Fe₂PtPd (space group P4/mmm, tetragonal) | EAM (force field) | Hill-averaged shear modulus G_H: 56.34 GPa | Young's modulus (Voigt–Reuss–Hill average): 153.9 GPa | elastic modulus C11: 293.4 GPa | elastic modulus C12: 121.0 GPa | elastic modulus C13: 173.3 GPa | elastic modulus C33: 207.9 GPa
Bi₄SiGeO₁₀ (space group Cm, monoclinic) | DFT-PBEsol | strong optical absorption onset E_onset at 10 μm⁻¹: 3.968 eV | optical reflectance for 589 nm light: 17.97 % | refractive index at 589 nm: 2.471 | extinction coefficient at 589 nm: 0.000 | refractive index at 193 nm: 2.479 | extinction coefficient at 193 nm: 1.482
ScRh2CoC (space group P4/mmm), Ir substituting for Rh, 1 in 12 | DFT-PBEsol | D(E) averaged from about 0.4 eV below to about 0.4 eV above E_F: 0.413 states/eV per atom
YPdSn (space group P31m, trigonal) | DFT-r2SCAN | D(E) averaged from about 0.4 eV below to about 0.4 eV above E_F: 0.378 states/eV per atom
PdFeTe₂ (space group P3̄m1, trigonal) | DFT-PBEsol | D(E) averaged from about 0.4 eV below to about 0.4 eV above E_F: 0.932 states/eV per atom | spin polarization near E_F: -17.63 % | largest single-site spin moment (m_max): 0.506 μB
Sc3As2S (space group C2/m) | WC | D(E) averaged from about 0.4 eV below to about 0.4 eV above E_F: 0.331 states/eV per atom
BaPdI₄O₁₂ (space group P1, triclinic), Sn atom occupying an I lattice site (site 3 of 4), with 8.33% tin | DFT-HSE06 (remark: doubtful) | calculated widest DOS gap near the Fermi level E_F: 1.868 eV; vs expt.: undoped BaPdI4O12 (P1): band gap = 1.97 eV (UV-vis diffuse reflectance)
CdS (space group R3m), Bi substituting for S (site 3 of 3), 1 in 12 | rMGGAC | largest single-site spin moment (m_max): 0.377 μB